We ran r²SCAN+rVV10 on Cd2OS in No. 33 and found that its K0 is 82 GPa.
When Sr12ZnCo5Si12O42 in No. 1 is calculated with r²SCAN+U, the K0 is 97 GPa.
We ran r²SCAN+rVV10 on double perovskite Ba2YBiO6 in No. 225 and found that its K0 is 133 GPa.
When Y2SeS in R3m is calculated with r2SCAN, the K0 is 89 GPa.
We ran r2SCAN on Y2NiGaSn5 in No. 38 and found that its K0 is 72 GPa.
When ordered ScSe0.8S0.2 in No. 87 is calculated with r2SCAN, the K0 is 86 GPa.
When HfWO4 in No. 12 is calculated with r²SCAN+rVV10, the K0 is 178 GPa.
We ran r²SCAN+U on Na2MnSnO4 in No. 13 and found that its K0 is 105 GPa.
We ran r2SCAN on Sc3SnN in No. 221 and found that its K0 is 116 GPa.
When cubic perovskite SrFeO3 in Pm-3m is calculated with r2SCAN, the K0 is 156 GPa. In experiments on it, the bulk modulus is 146 GPa.
We ran r²SCAN+rVV10 on C2N2 in No. 61 and found that its K0 is 8 GPa. In experiments on C2N2 (Pnnm), the bulk modulus is 365 GPa (single crystal, single-crystal XRD on decompression).
When Ag4ZrSe4 in No. 121 is calculated with r²SCAN+rVV10, the K0 is 49 GPa.
When LiAl5O8 in F-43m is calculated with r²SCAN+rVV10, the K0 is 201 GPa.
We ran r2SCAN on Y6AgS4 in No. 12 and found that its K0 is 79 GPa.
We ran r²SCAN+D4 on HfTaSe in P4/nmm and found that its K0 is 69 GPa.
When YZr2Sn in No. 123 is calculated with r2SCAN, the K0 is 78 GPa.